We ran r²SCAN on CaIn2O2 (P-3m1) and found that its volumetric mass density is 5.61 g/cm³, its formation energy ΔEcp relative to the most competing phases is 187 meV per atom and its cohesive energy per atom is 4.24 eV per atom.

When BiMoO3 (R3c) is calculated with HSE06, the average altermagnetic spin splitting (HSE06) is 0.034 eV.

When FeZnGa (C2/m) is calculated with r²SCAN, the volumetric mass density is 7.81 g/cm³, the cohesive energy per atom is 2.93 eV per atom and the electronic density of states at the Fermi level N(EF) is 0.365 per eV per atom.

We ran r²SCAN+rVV10 on LaNi2Au3Sb4 (Pc) and found that its volumetric mass density is 10.50 g/cm³, its formation energy ΔEcp relative to the most competing phases is 74 meV per atom, its cohesive energy per atom is 4.07 eV per atom and its electronic density of states at the Fermi level N(EF) is 0.34 per eV per atom.

When BiNbO4 (phase not stated) is measured, the band gap is 2.6 eV. We ran DD-r²SCANH with spin-orbit coupling on bismuth orthoniobate (P63) and found that its calculated electronic band gap is 5.37 eV.

When NiTi2S4 (C2/m) is calculated with r²SCAN, the shear modulus μ is 57 GPa and the tensile modulus is 138 GPa.

We ran r²SCAN on ordered Sn0.25Ge0.5Si0.25 (R-3m) and found that its volume per atom is 25.1 Å³/atom.

When MgNiH4 (I4/mcm) is calculated with r²SCAN, the enthalpy of formation is -0.02 eV per atom.

When Ga2GeO5(110) surface (Pnnm) is calculated with r²SCAN, the surface energy σ is 0.64 J/m2.

We ran r²SCAN on cubic Laves phase ZrCo2 and found that its largest site-resolved magnetic moment is 1.39 μ_B, its magnetization is 0.56 T, its magnitude of the spin polarization at the Fermi level is 33 % and its energetic preference for ferromagnetism over the lowest-lying alternative ordering is 47.2 meV per magnetic atom.

When BeP2S6 (I-42d) is calculated with r²SCAN, the shear modulus μ is 23 GPa and the tensile modulus is 54 GPa.

When MgAg4 (I4/m) is calculated with r²SCAN+rVV10, the magnetization M is 0.00 μ_B/atom.

When Co2Sb2Se5 (P21/m) is calculated with r²SCAN+rVV10, the volume per atom is 20.9 Å³/atom.

When MnFeO2(OH) (C2/c) is calculated with r²SCAN+U+rVV10, the volumetric mass density is 4.47 g/cm³ and the formation energy ΔEcp relative to the most competing phases is 38 meV per atom.

We ran r²SCAN+U on Cr3Nb2WO12 (I41md) and found that its volumetric mass density is 6.11 g/cm³ and its formation energy ΔEcp relative to the most competing phases is 11 meV per atom.

We ran r²SCAN on Mg3W5Ag2 (P4/mmm) and found that its enthalpy of formation is 0.13 eV per atom.

When Th3BiSb3 (R3c) is calculated with LAK, the calculated minimum direct gap minus fundamental gap with the LAK functional is 0.10 eV.

When BiCr2O5 (P21/c) is calculated with r²SCAN, the enthalpy of formation is -1.99 eV per atom.

When Mg2CoWO6 (C2/m) is calculated with r²SCAN+U, the shear modulus μ is 57 GPa and the tensile modulus is 145 GPa.

We ran HSEsol on BaZn2P2 (I4/mmm) and found that its enthalpy of formation is -0.80 eV per atom.

When CoPdGe (Pnma) is calculated with PBEsol, the shear modulus μ is 57 GPa and the tensile modulus is 156 GPa.

Experimentally, CdPo (sphalerite, F-43m) has a density of 7.2 g/cm³. We ran r²SCAN on CdPo (Pnnm) and found that its volumetric mass density is 7.09 g/cm³ and its cohesive energy per atom is 1.95 eV per atom.

When VPdCuP2 (P-4m2) is calculated with r²SCAN+rVV10, the magnetization M is 0.00 μ_B/atom.

We ran r²SCAN on Zr2Mo2Si (C2/m) and found that its volumetric mass density is 7.52 g/cm³, its formation energy ΔEcp relative to the most competing phases is 102 meV per atom, its cohesive energy per atom is 5.88 eV per atom and its electronic density of states at the Fermi level N(EF) is 0.73 per eV per atom.

We ran r²SCAN on Mo4MnFe3Si4 (Pm) and found that its volumetric mass density is 7.57 g/cm³, its formation energy ΔEcp relative to the most competing phases is 28 meV per atom, its cohesive energy per atom is 5.19 eV per atom and its electronic density of states at the Fermi level N(EF) is 0.58 per eV per atom.

In the lab, KVO3 (Pbcm) shows a band gap of 3.1 eV (powder, 295 K, diffuse reflectance). When potassium vanadium trioxide (Pbcm) is calculated with r²SCAN, the calculated electronic band gap is 3.42 eV.

We ran diffusion Monte Carlo on cohesion (with LDA's fixed nodes) on Sb4B19O2N17Br5F (P1) and found that its DMC cohesive energy is 5.94 eV per atom.

We ran r²SCAN+rVV10 on AgGaSnO2 (P1) and found that its volume per atom is 14.4 Å³/atom.

We ran r²SCAN+DMFT at 600 K with a fixed double counting on Ni2PdCu (P4/mmm) (double counting: fixed, bands: r2scan, kelvin: 600) and found that its smaller of the magnetic-ion shares of the valence and conduction band edge states in DMFT, taken as 0 when no gap exists or a wide band sets it is 0.00 %.

Experiment gives S (R-3) a volume of 23.56 Å³/atom (183 K, diffraction). When S (R-3) is calculated with r²SCAN+rVV10, the volume per atom is 23.1 Å³/atom.

When K2Ag4CdF16(112) surface (P422) is calculated with r²SCAN, the surface energy σ is 0.29 J/m2.

We ran r²SCAN on Mn2Cu3Al (R-3m) and found that its shear modulus μ is 89 GPa and its tensile modulus is 214 GPa.